compound & space group & case & theory & remark & result & experiment \\
\hline
InAl2GaO6 & Cm & - & DD-r2SCANH & - & calculated E$_{gap}$ 6.1 eV & - \\
Ti2Mo2GeSi & P4mm & - & DFT-r2SCAN & - & formation enthalpy -0.5 eV atom⁻¹ & - \\
CoGeMg & P4/nmm & (001) plane strained biaxially by -0.75% & DFT-r2SCAN & - & volume per atom 15 Å^3/atom & - \\
VAg2 & P6/mmm & - & DFT-r2SCAN & not the ground state; doubtful & electronic DOS in a window of about ±0.2 eV centered on the Fermi energy 0.588 states/eV per atom; average v$_F$ 2.843 10⁵ m/s; Drude ħω_p (rms average over x, y and z) 3.179 eV; unscreened plasma energy in the basal plane 1.866 eV; ω$_p$ ∥ c 4.832 eV; ρ$_{0λ}$ averaged over transport directions 20.13 10⁻¹⁶ Ω m² & - \\
O$_4$SbY & I4$_1$/amd & - & SOGGA & - & calculated E$_{gap}$ 2.5 eV & - \\
Mg$_2$Ni & I4/mcm & - & DFT-PBEsol & - & volume per atom 17 Å^3/atom & Mg2Ni (P6222): volume = 17.25 Å³/atom (diffraction) \\
AuCoCu & P3m1 & (11-20) plane strained biaxially by +3% & PBEsol+DMFT & - & calculated E$_{gap}$ 0.0 eV & - \\
F$_6$SrTi & R-3m & (0001) plane strained biaxially by -0.75% & DFT-HSE06 & - & calculated E$_{gap}$ 6.6 eV & - \\
MgRuZn & Imma & - & DFT-HSE06 & - & electronic DOS in a window of about ±0.2 eV centered on the Fermi energy 0.346 states/eV per atom & - \\
Bi$_3$Ga$_4$Sb & P-43m & - & DFT-HSE06 & - & electronic DOS in a window of about ±0.4 eV centered on the Fermi energy 0.040 states/eV per atom; highest zone-center phonon frequency of the computed cell 201.5 cm⁻¹; mixing enthalpy with respect to F-43m GaSb and F-43m GaBi 5.109 meV per atom & - \\
GeS$_2$-II & - & - & r2SCAN+D3(BJ) & - & lattice constant a 5.532 Å; lattice parameter c 9.104 Å; crystal density 3.261 g/cm3; ⟨d$_{NN}$⟩ 2.222 Å; shortest interatomic distance involving Ge 2.222 Å & a = 5.48, c = 9.143 Å (diffraction); GeS2 (orthorhombic, Fdd2): density = 3.01 g/cm³ \\
AuBr$_2$I$_2$Tl & C2/c & - & HISS+SOC & doubtful: it includes the strain energy of another functional's geometry & mixing enthalpy with respect to C2/m AuTlBr$_4$ and C2/m AuTlI$_4$ -1.233 meV per atom & - \\